DFT results

As measured, BaFCl (P4/nmm) has a volume of 23.25 Å³/atom (diffraction). We ran optB88-vdW on matlockite-type BaFCl and found that its atomic volume is 23.9 Å3/atom.
We ran PET-OMat-S+D3(BJ) (machine-learned potential) on Mg5ZnSTe5 [P3m1, No. 156] and found that its atomic volume is 30.2 Å3/atom.